How well do first-principles methods describe Yb2Sn2O7 (Fd-3m)?

Bulk modulus
- calculated, r2SCAN: 186 GPa
- lab: 192.2 GPa (powder, ultrasonic resonance)
- lab: 192 GPa (polycrystal, ultrasonic resonance)

Formation energy
- calculated, r2SCAN: -2.636 eV/atom
- lab: -3008 kJ/mol, or -2.834 eV/atom (formation enthalpy, drop solution calorimetry with the oxides' enthalpies)